1. BiAsS3 (space group Pnma): HSE06 theoretical lowest direct bandgap 1.475 eV
2. Rh2YbSi2 (space group I4/mmm), point defect Si_Rh[0], 25-atom cell, from the pure elements: MS2 (remark: doubtful: it includes the strain energy of another functional's geometry) formation energy 2.70 eV
3. Hf2Cr2C3 (space group C2/m), (001) surface plane, 4.8 Å film: HSE03 theoretical E_gap 0.00 eV
4. MnCaCl6 (space group C2): HISS me* 1.34 m0
5. InZnSr4 (space group P4/mmm), (110) surface plane, 8.4 Å film: SevenNet-0 (machine-learned potential) E_surf 0.27 J/m²
6. Sn2Al2Au4SrBa (space group Imma): r2SCAN calculated density 9.116 g/cm^3, mean nearest-neighbour distance 2.811 angstrom, mean interatomic distance between barium and its 17 nearest neighbouring atoms 3.588 angstrom, mean interatomic distance between strontium and its 17 nearest neighbouring atoms 3.572 angstrom
7. ZnCdMgSe3 (space group P3m1), (11-20) surface plane, 10.4 Å film: r2SCAN VBM depth below vacuum 6.04 eV
8. Fr6H2BrF3 (space group Cm): r2SCAN heat of formation -1.75 eV atom⁻¹
9. Ni3Pt2Co (space group Cm), (010) surface plane, 3.9 Å film: HSE06 electronic density of states near the Fermi level (within about 0.2 eV) 0.264 states/eV per atom, degree of spin polarisation around EF -15.72 %, highest spin magnetic moment among all atomic sites 2.415 μ_B
10. AlZn3Zr4 (space group P4/mmm), (110) surface plane, 4.3 Å film: r2SCAN electronic density of states near the Fermi level (within about 0.2 eV) 1.183 states/eV per atom
11. SnIr2La5 (space group Fmmm), point defect V_La[0] (3-fold site), 32-atom cell, from the pure elements: PET-OMAD-S (machine-learned potential) formation energy 1.72 eV
12. Tl2Cu2GeTe4 (space group Fmm2), (110) surface, 4.1 Å film: r2SCAN VBM depth below vacuum 5.08 eV
13. BiYCl6 (space group C2), point defect Se_Cl (site 2 of 3), 1 in 24: optB88-vdW total spin magnetic moment of the cell 1 μ_B, highest spin magnetic moment among all atomic sites 0.511 μ_B
14. Pb4Ni3La4 (space group R3), point defect K_La (7-fold site), 1 in 12: PBEsol ΔE_sub 1.37 eV
15. AlCo3Sc2 (space group P6_3/mmc), (10-10) surface plane, 8.7 Å film: PBEsol E_surf 2.26 J/m²
16. BaMg2S3 (space group Immm), Se substituting for S (6-fold site), 1 in 27: LDA (remark: doubtful: it includes the strain energy of another functional's geometry) ΔE_sub 0.63 eV
17. chalcopyrite GaCuS2: PBEsol volume per atom 18.3 Å³ per atom [measured: volume = 18.72 Å³/atom (diffraction)]
18. InHg2CsSe4 (space group I222), (100) surface plane, 13.7 Å film: HSE12 (remark: doubtful: the k-points may have missed a band edge, or a crossing of bands) theoretical E_gap 2.99 eV
19. RuY7I12 (space group R-3): optB88-vdW (remark: doubtful: the smearing may have much effect on the result) highest spin magnetic moment among all atomic sites 0.000 μ_B
20. Ga2In6TeSe7 (space group Cm): r2SCAN+D3(BJ) volume per atom 29.2 Å³ per atom
21. MgSc2MnO6 (space group R-3), (11-20) surface, 7.9 Å film: HSEsol EA 4.14 eV
22. Al5P3AsSb (space group R3m): PBEsol bulk modulus B0 75 GPa
23. LiBrF4 (space group I-4), point defect S_Br, 12.5% S: rMS-RPBEl total spin magnetic moment of the cell 1 μ_B, highest spin magnetic moment among all atomic sites 0.423 μ_B
24. MgSr2S3 (space group P-3m1), point defect Cu_i[0], 24-atom cell, from the pure elements: MACE-MPA-0 (machine-learned potential) formation energy 2.18 eV